compound & space group & case & functional & remark & result & observed \\
\hline
Cd1 Pb1 Se1 Te1 & R3m, rhombohedral & under 8 GPa pressure & DFT-PBE & - & volume change -11.79 % & - \\
B3N2P & Imm2 & +1.6% uniaxial strain along [100] & mBJ & - & electron effective mass m* 0.38 m_0 & - \\
CuPt-type PtAg & - & - & DFT-PBE & - & ΔEf 0.0 eV atom⁻¹ & - \\
Cu1 F6 Ga1 Ni1 & P321, trigonal & - & DFT (r2SCAN) & - & largest single-site spin moment (m_max) 1.700 μB & - \\
InCuOTe & Pmm2 & - & DFT-PBEsol & - & average DOS within approximately ±0.2 eV of the Fermi level 0.308 states/eV per atom; average Fermi velocity 4.175 10⁵ m/s & - \\
Li₆TeO₆ (lithium orthotellurate) & R3̄, rhombohedral & +3.6% equibiaxial strain in (0001) & DFT-PBE & doubtful & reciprocal of the direction-averaged inverse hole effective mass 6.155 m_0; elastic strain energy 9.937 meV/atom & - \\
Ga1 In3 P4 & Pmmm, orthorhombic & under 4.5 GPa pressure & PW91 & doubtful & average DOS within approximately ±0.2 eV of the Fermi level 0.372 states/eV per atom & - \\
Cu2 Nb1 S6 Ta1 & Pmc2₁, orthorhombic & +1.6% strain applied along the [010] axis & r2SCAN0 & - & calculated direct band gap 1.950 eV & - \\
Al1 Ga2 N3 & P3m1, trigonal & 17% unlike-species pairs, P3m1 ordering & SCAN & - & calculated direct band gap 2.925 eV & Al1 Ga2 N3 (alloy, P63mc): band gap = 4.09 eV (film, photoluminescence peak) \\
In1 La4 Si4 Sn1 & P4/m, tetragonal & under 6 GPa pressure & DFT-PBE & - & volume change -8.252 % & - \\
Al1 As3 Ga2 & Cm, monoclinic & - & DFT (LDA) & doubtful: it includes the strain energy of another functional's geometry & energy difference ΔE with respect to the Imm2 ordered configuration -0.283 meV/atom & - \\
K₂PtBr₆ (dipotassium hexabromoplatinate) & Fm3̄m, cubic & under 2 GPa pressure & DFT-PBE & - & V/N 29 Å^3/atom & - \\
pyrophanite (manganese metatitanate) & - & -3% equibiaxial strain in (0001) & DFT (r2SCAN) & - & total magnetic moment per atom 0.0 μ_B/atom & - \\
Cd1 Mg1 S2 & P3m1, trigonal & - & r2SCAN+rVV10 & - & calculated band gap 2.5 eV & - \\
Cd1 Cu2 Mg1 O4 & P4mm, tetragonal & - & r2SCAN+rVV10 & - & V/N 13 Å^3/atom & - \\
S1 Se3 W2 & - & free-standing 2D crystal, biaxially strained in plane by +2% & hybrid DFT (HSE06) & doubtful & EA 3.9 eV & - \\